Task: estimate the HSE06@PBE result for Li₂BiAsCl₁₂ (space group P1̄).
Answer: theoretical VBM–CBM gap 1.41 eV

Q: What does GFN1-xTB (tight binding) give for GaB₅N₆ (space group P6̄2m) (-0.8% biaxial strain parallel to (112̄0)) (remark: doubtful: it relaxed to a cell whose proportions differ from the given one's by over 8%)?
A: The theoretical VBM–CBM gap is 2.60 eV.

Task: estimate the HSE06 result for MnCl₂ (space group C2/m) (-3% (001) biaxial strain, out-of-plane dimension fixed).
Answer: theoretical VBM–CBM gap 4.60 eV

Q: What does optB88-vdW give for Pd₅AuSn₂ (space group Amm2)?
A: The theoretical VBM–CBM gap is 0.00 eV.

Q: What does LDA give for Sr₂HfSnO₆ (space group C2/m)?
A: The theoretical VBM–CBM gap is 4.38 eV.

Task: estimate the r2SCAN result for LiNbS₃ (space group R3c).
Answer: theoretical VBM–CBM gap 1.08 eV

Task: estimate the HSE06@PBE result for K2BiAsSnS6 (space group P3) (+1% biaxial strain in the (0001) plane).
Answer: theoretical VBM–CBM gap 1.81 eV

Q: What does HSE06 give for 3R-MoSe2 (space group R3m)?
A: The theoretical VBM–CBM gap is 1.33 eV.
As measured, MoSe2 (R3m) has an optical gap of 1.54 eV (nanostructure, 1 layer, photoluminescence).